First-principles data

Q: What does r2SCAN give for the (010) Hf3Pt2PdZnIn2 surface (#38) (film thickness 6.4 Å)?
A: The electron work function is 4.32 eV.

Q: What does PBEsol give for a sheet of PtTe2?
A: The ionization potential is 4.76 eV.

Q: What does PET-MAD-S 1.6 (machine-learned potential) give for Ca4YSe5 (I4/mmm)?
A: The B_0 is 53 GPa.

Task: estimate the r2SCAN result for the (100) Mg3MoN4 surface (#12) (film thickness 9.0 Å).
Answer: surface energy per unit area 0.73 J m-2

Q: What does HSE06 give for NbV3O8 (#6)?
A: The largest on-site spin moment is 1.458 Bohr magnetons.

Task: estimate the BEEF-vdW result for BaAl2Po4 (I422).
Answer: V/N 40.1 Å3/atom

Task: estimate the HSE06 result for Tl2HgSnSe4 (#121).
Answer: calculated widest band gap in the vicinity of the Fermi level 1.305 eV and calculated energy separation between the highest filled and lowest empty states 1.305 eV
When it is measured, the band gap is 1.26 eV.

Q: What does HSE06 give for Ge substituting for N in Al3NP2 (Imm2) (1 in 9) (remark: doubtful: it includes the strain energy of another functional's geometry)?
A: The substitution energy E_sub is 4.18 eV.